Computed values

DFT (r2SCAN) gives Fe5CoP2 [P1] a volume of 11.3 A^3/atom.
r2SCAN+rVV10 gives KMnFeF6 [Pmmm] a volume of 14.4 A^3/atom.
r2SCAN+rVV10 gives Cs3KHgSe3 [P-62c] a volume of 39.8 A^3/atom.
r2SCAN+rVV10 gives alpha-NaFeO2-type KBiSe2 a volume of 30.0 A^3/atom. Experiment gives it a volume of 30.22 Å³/atom (298 K, diffraction).
DFT (PBEsol) gives K4PbO3 [P-1] a volume of 23.2 A^3/atom. In experiments on K4PbO3 (Pbca), the volume is 21.81 Å³/atom (diffraction).
DFT (r2SCAN) predicts that cubic KCaF3 has a volume of 17.2 A^3/atom.
r2SCAN+D4 gives H2S2 [P21] a volume of 16.2 A^3/atom.
DFT (r2SCAN) gives Sr2BiI [R-3m] a volume of 41.3 A^3/atom.